{"compound": "monoclinic PtHfSe4", "space_group": "No. 12", "system": "+2% equibiaxial strain in (100)", "method": "r2SCAN+rVV10", "remark": "doubtful: two programs disagree under rev-vdW-DF2", "length of lattice vector a [Å]": 13.40, "(100) out-of-plane strain [%]": -1.621}
{"compound": "hexagonal Al5C3N", "space_group": "No. 194", "method": "PBE+D3", "calculated band gap [eV]": 1.41, "experimental value": "Al5C3N (alloy, P63/mmc): band gap = 2.2 eV"}